First-principles data

RbYIn₂I₆ (space group R3) by HSE06 -> formation energy -1.3 eV/atom
BaO6Br2 (space group C2/c) by AM05 (remark: doubtful) -> electron effective mass 1.28 m_e
manganese aluminum boride MAB phase (space group Cmmm), +2.4% isotropic strain within the (100) plane by PBEsol -> lattice constant a 2.826 Å, lattice constant b 11.26 Å, lattice constant c 2.865 Å, density 5.773 g/cm³, mean distance to the nearest neighbour 2.001 Å, shortest distance from Al to its first shell of neighbours 2.311 Å [experimental value: Mn2AlB2 (orthorhombic Fe2AlB2-type MAB phase, Cmmm): a = 2.918, b = 11.038, c = 2.893 Å (single crystal, on the paper's own axes)]
InAlPSb (space group P21/m), -2% biaxial strain in the (001) plane by r2SCAN -> lattice constant a 3.733 Å, lattice constant b 4.871 Å, lattice constant c 9.933 Å, density 5.449 g/cm³, mean distance to the nearest neighbour 2.595 Å, shortest distance from Al to its first shell of neighbours 2.386 Å